NaBa4Ge3S10Cl (P63): calculated and measured properties

Band gap: calculated: r²SCAN+rVV10 2.32 eV; HSE06 hybrid DFT 3.02 eV | experiment: 3.49 eV
Density: calculated: r²SCAN+rVV10 3.76 g/cm³ | experiment: 3.823 g/cm³ (hexagonal, calculated from X-ray cell)
Volume: calculated: r²SCAN+rVV10 26.64 Å³/atom | experiment: 26.21 Å³/atom (293 K, diffraction)